Ag2SiSe3 [Cmc2_1]; DD-RSH-CAM with spin-orbit coupling; computed energy band gap: 1.88 eV
Ba2ZnUO6 [Fm-3m]; r2SCAN; computed energy band gap: 1.95 eV
cotunnite (PbCl2); HSE06; computed energy band gap: 4.81 eV [experiment: band gap = 4.88 eV (orthorhombic, 298 K)]
ordered SrSn0.0625Ge0.9375O3 [Fm-3m]; r²SCANh; computed energy band gap: 2.06 eV
Ga2BaGeS6 [P1]; DD-r²SCANH with spin-orbit coupling; computed energy band gap: 4.38 eV [experiment: Ga2BaGeS6 (R3): band gap = 3.37 eV]
Ag2GaAlO4 [P2/c]; HSE06; computed energy band gap: 2.45 eV
Rb2SiS3 [C2/m]; HSE06; computed energy band gap: 3.91 eV
In2RaP2 [P6_3/mmc]; HSE06; computed energy band gap: 0.46 eV
AgHg2InTe4 [I-42m]; HSE06; computed energy band gap: 0.43 eV
ordered Mg0.25Cd0.5Zn0.25Se [I-4]; HSE06; computed energy band gap: 2.16 eV
TiLaNaO4 [Cmc2_1]; HSE06; computed energy band gap: 3.74 eV
Bi3Nb12VO36 [P1]; HSE06; computed energy band gap: 3.18 eV
Zn12Mg3CaSe16 [I-4m2]; r²SCANh; computed energy band gap: 2.73 eV
Ba3Nb2S7 [I4/mmm]; r2SCAN; computed energy band gap: 0.00 eV
ordered Zr0.75Ti0.25O2 [P-1]; HSE06; computed energy band gap: 4.82 eV
MgGeTeO6 [P-31c]; HSE06; computed energy band gap: 4.88 eV